DFT results

Compound, Space group, Theory, Atomic volume [A^3/atom], experiment
KTlCl₄, I4₁/a, DFT (PBEsol), 30.1, volume = 30.33 Å³/atom (diffraction)
Co₃PtNi₂, P2/m, r2SCAN+rVV10, 11.5, -
Ta2HfS2Se4, P3m1, r2SCAN+D3(BJ), 22.7, -
K₃OsS₄, I4/mmm, DFT (r2SCAN), 26.7, -